Simulation summary

With r²SCAN, we obtain for PaOs2 (Cmc21) a bulk modulus B of 253 GPa. Calculations on orthorhombic NiAlSi (Cmce, no. 64) with r²SCAN yield a bulk modulus B of 122 GPa. Calculations on triclinic Mn5Fe2H13 (P-1, no. 2) with r²SCAN yield a bulk modulus B of 71 GPa. With r²SCAN+rVV10, we obtain for BaNbO3 (R-3m) a bulk modulus B of 114 GPa. Calculations on cubic PrRu4P12 (Im-3, no. 204) with r²SCAN yield a bulk modulus B of 174 GPa. In the lab, it shows a bulk modulus of 207 GPa (give or take 12, at room temperature, by x-ray diffraction under pressure, on a powder). With r²SCAN+U, we obtain for monoclinic Ca2WO5 (P21, no. 4) a bulk modulus B of 106 GPa. Calculations on tetragonal ZnGe3Si4As2 (I-4m2, no. 119) with r²SCAN yield a bulk modulus B of 81 GPa. With r²SCAN+rVV10, we obtain for HgSn8 (Pmm2) a bulk modulus B of 42 GPa. Calculations on hexagonal Mo2SiAs (P-6m2, no. 187) with PBEsol yield a bulk modulus B of 208 GPa. With r²SCAN+rVV10, we obtain for Ti3Nb9AlSb3 (R3) a bulk modulus B of 162 GPa. Calculations on langbeinite-type Cs2Mg2W3O12 with r²SCAN+U yield a bulk modulus B of 44 GPa. With r²SCAN, we obtain for BaCaMgTe3 (Pnma) a bulk modulus B of 29 GPa. With r²SCAN, we obtain for tetragonal Na2HgSiO4 (I-4, no. 82) a bulk modulus B of 76 GPa. With PBEsol, we obtain for hexagonal Y4AsSe3 (P63/mmc, no. 194) a bulk modulus B of 83 GPa. With r²SCAN, we obtain for orthorhombic MgZnNbO2F3 (Pmn21, no. 31) a bulk modulus B of 126 GPa. With r²SCAN, we obtain for monoclinic rubidium disilicate (Rb2Si2O5) (C2/c, no. 15) a bulk modulus B of 29 GPa.